{"formula": "wurtzite lithium fluoride", "xc": "r2SCAN+D3(BJ)", "volume [Å³ per atom]": 9.8, "lab value": "LiF (Fm-3m): volume = 8.17 Å³/atom (diffraction)"}
{"formula": "trigonal CuGe2ZrO5", "sg": "P3m1, #156", "xc": "rev-vdW-DF2", "calculated band gap [eV]": 0.00}